Simulation summary

PtPd2NiGe4 (Pm, monoclinic), uniaxial ε_[001] = +4.5%, ε_⊥ = 0; PET-OMat-S (machine-learned potential); strain energy per atom 15.04 meV per atom; σ_uniaxial (tensile > 0) 6.399 GPa
Ni2Si3Ge (Pn-3m, cubic); DFT (r2SCAN); average DOS within approximately ±0.4 eV of the Fermi level 0.253 states/eV per atom
NiAg8In5 (Amm2, orthorhombic), biaxially strained by -1% in the (001) plane; DFT-PBEsol; volume per atom 17.9 A^3/atom
orthorhombic dichromium boride, +1.5% [100] uniaxial strain; DFT-PBEsol; volume per atom 9.2 A^3/atom; vs expt.: unstrained Cr2B (I4/mcm): volume = 9.67 Å³/atom (diffraction)
PbZn5S4Te2 (R3, rhombohedral); PBEsol+D3(BJ); ΔH_f -0.58 eV/atom
C2H4N2NiS4 (P2_1/c, monoclinic); r²SCAN+rVV10; calculated energy band gap 1.47 eV
InGa3Al3P7 (R3m, rhombohedral); DFT (r2SCAN); m_e* 0.39 m_0
C7H3F2N (P21/m); DFT (LDA) (remark: doubtful); directional harmonic mean hole mass ⟨1/m_h*⟩⁻¹ 3.113 m_0